Simulation summary

Al5NP4 (space group Imm2), (100) surface, 7.5 Å film | HSE06@PBE | ionisation energy: 6.15 eV
KAlF4, (100) thin film, about 7 Å thick (on the ordered crystal's own axes), with H for the outermost F | HSEsol | ionisation energy: 8.13 eV
LiAlBr4 (space group Cmmm, #65), (100) face, 16.8 Å film | PW91 | ionisation energy: 6.18 eV
3R-WS2 (space group R3m, #160), 2D slab, 2 layers | r2SCAN+rVV10 (remark: doubtful) | ionisation energy: 5.41 eV [expt.: WS2 (R3m): ionisation energy 5.74 eV (film, 1 layer)]
zinc-blende CdS (space group F-43m), (110) surface, 10.3 Å film | GGA-PBEsol | ionisation energy: 5.95 eV [expt.: CdS (phase not stated): ionisation energy 6.7 eV (single crystal, (110) face, 1x1 surface)]
InGaSbBi (space group R3m, #160), (11-20) face, 9.1 Å film | PBE+D3(BJ) | ionisation energy: 4.33 eV
hexagonal ZnTe (space group P63mc, #186), (11-20) face, 8.5 Å film | r2SCAN+D3(BJ) | ionisation energy: 5.59 eV [expt.: ZnTe (F-43m): ionisation energy 5.79 eV]
ZrSeS2 (space group Pm, #6), 2D slab, 1 layer | HSE06@PBE (remark: doubtful) | ionisation energy: 6.16 eV
C (space group Fd-3m), (110) surface, 16.4 Å film, hydrogen-capped | GGA-PBEsol | ionisation energy: 2.97 eV
Gd2O2Se (space group P-3m1, #164), (11-20) face, 5.8 Å film | GGA-PBEsol | ionisation energy: 4.10 eV
monoclinic ZrO2 (space group P21/c, #14), (010) face, 10.5 Å film | r²SCAN | ionisation energy: 3.77 eV
Al4SiO8 (space group C2/m, #12), (001) face, 14.8 Å film | LDA | ionisation energy: 6.94 eV